DFT results

r2SCAN+rVV10 run on Rb1 S2 Sb1 in P-1 finished: mass density = 3.85 g cm⁻³, energy relative to competing phases = -29 meV per atom, crystal binding energy relative to isolated atoms = 3.32 eV/atom
r2SCAN meta-GGA run on intermetallic CeFeCo in Imma finished: net transport spin polarization along the majority-spin direction = 29 %, minimum plasma energy ħω_p over all directions = 2.80 eV, maximum directional plasma frequency ωp,max = 3.01 eV, ρλ = 15.7 10⁻¹⁶ Ω m², ρλ figure of merit along the optimum axis = 13.2 10⁻¹⁶ Ω m², ρ × λ (worst-case axis) = 17.9 10⁻¹⁶ Ω m²
r2SCAN meta-GGA run on C3 Sb2 Zr5 in R-3m finished: magnetization M = 0.00 μB/atom
r2SCAN meta-GGA run on Mo₃Zn₂N (molybdenum zinc nitride) in P4₁32, S interstitial (Sᵢ) (remark: with one N atom pushed out of its site, with the framework broken) finished: binding energy of a single interstitial S atom = -2.74 eV
r2SCAN meta-GGA run on Ag₂P₃ (silver phosphide) in C2/m finished: bulk modulus = 75 GPa
r2SCAN meta-GGA run on Ac₂O₃ (actinium oxide) in P-3m1 finished: ionisation energy of a hydrogen-like donor = 10.3 meV, hydrogenic donor radius = 28.9 angstrom, effective static dielectric constant seen by a point charge = 24.1
r2SCAN+rVV10 run on Sc4TaN5 in P63/mmc, (10-13) surface finished: surface energy = 3.02 J m-2
r2SCAN+rVV10 run on O6 Te1 W1 in P2₁/c finished: magnetization M = 0.00 μB/atom
r2SCAN meta-GGA run on Hf₃ZrO (hafnium zirconium oxide) in Cm, (001) slab (remark: on the second side of (001), with the saddle 0.50 eV below the gas) finished: DFT-r2SCAN reaction barrier for NH₃ dissociation starting from the free molecule and clean surface = 0.00 eV
r2SCAN meta-GGA run on AgZn₂GaS₄ (silver zinc gallium sulfide) in I-42m, (110) slab finished: surface energy = 0.50 J m-2
r2SCAN meta-GGA run on intermetallic ScSn₂ in I4₁/amd, (116) slab finished: surface energy = 0.80 J m-2
r2SCAN meta-GGA run on Zr6Ni7Al16 in Fm-3m, (210) surface, no spin finished: surface energy = 2.04 J m-2
r2SCAN meta-GGA run on As2Te2S in R-3m finished: r2SCAN electronic dielectric constant = 28.92
r2SCAN meta-GGA run on V10Ge3Si3 in Fmm2 finished: bulk modulus = 156 GPa
r2SCAN, with faces that a learned potential relaxed and DFT didn't run on Mg₆ZrS₈ (magnesium zirconium sulfide) in Fm-3m finished: energy of formation of a 5 nm nanocrystal based on surface slabs optimised with an ML potential instead of DFT = -1.580 eV/atom
r2SCAN meta-GGA run on Bi8CuSi7O28 in P1 finished: G-modulus = 38 GPa, modulus of elasticity in tension = 98 GPa
r2SCAN meta-GGA run on intermetallic CeIrIn₂ in Cmcm finished: mass density = 10.23 g cm⁻³, energy relative to competing phases = -2 meV per atom, crystal binding energy relative to isolated atoms = 4.64 eV/atom, N(EF) = 0.66 per eV per atom
HSE06, as a correction to r2SCAN+rVV10 run on Ba₃Hf₂O₇ (barium hafnium oxide) in I4/mmm, (001) slab finished: HSE06 depth of the valence band maximum below the vacuum level = 4.68 eV, HSE06 electron affinity of the most stable surface = -0.53 eV
HSE06 hybrid DFT run on chalcopyrite MgSiP2 in I-42d finished: computed smallest valence-to-conduction band separation at the same k-point = 1.99 eV, mass density = 2.28 g cm⁻³, energy relative to competing phases = -68 meV per atom; vs observed: band gap 2.34 eV (chalcopyrite, UV-vis-NIR transmittance), density 2.3 g/cm³ (chalcopyrite, 298 K, X-ray)
r2SCAN meta-GGA run on hexagonal Mg₃BN₃ finished: E_form = -1.05 eV/atom
G0W0 from HSE06 run on Ag1 As2 In3 Te2 in P-4m2, start: HSE06 finished: minimum direct G0W0 band gap (HSE06 starting point) = 0.53 eV, excess of the smallest direct quasiparticle bandgap over the fundamental one in one-shot GW from HSE06 = 0.00 eV
r2SCAN meta-GGA run on As1 O3 Sc1 in R3m finished: ε_STH − ε_VBM = 1.68 eV, STH binding energy = 0.657 eV
r2SCAN meta-GGA run on CaAl₂Se₄ (calcium aluminum selenide) in Fddd, (113) slab finished: surface energy = 0.45 J m-2
HSE06 with spin-orbit coupling where it matters, averaged at 300 K, over all directions run on AgZnInSe₃ (silver zinc indium selenide) in Cm finished: ⟨mh*⟩ (HSE06) = 0.61 mₑ